compound  space group  case  functional  result  measured
rock-salt scandium(III) nitride  -  uniaxial strain ∥ [111]: +1.5%  PBEsol  V/N 11.3 Å³ per atom  unstrained ScN (Fm-3m): volume = 10.94 Å³/atom (diffraction)
SiSe2  Ibam  on the lattice of SiS2  r2SCAN+D3(BJ)  mean distance to the closest neighbouring atom 2.260 angstrom; avg. NN distance at the Se site (2 neighbors) 2.260 angstrom  -
Y4Zr  I4/m  -  BEEF-vdW  V/N 29.9 Å³ per atom  -
WF3  C2/m  -  r2SCAN+rVV10  shortest W–neighbor distance in the first coordination shell 2.052 angstrom; maximum first-shell bond length around tungsten 2.055 angstrom  -